Benchmark for Cs2HgBr4 (Pnma)

### Volume
| source | value | notes |
|---|---|---|
| r2SCAN meta-GGA | 41.78 Å³/atom | calculated |
| r²SCAN+rVV10 | 39.2 Å³/atom | calculated |
| measured | 40.19 Å³/atom | diffraction |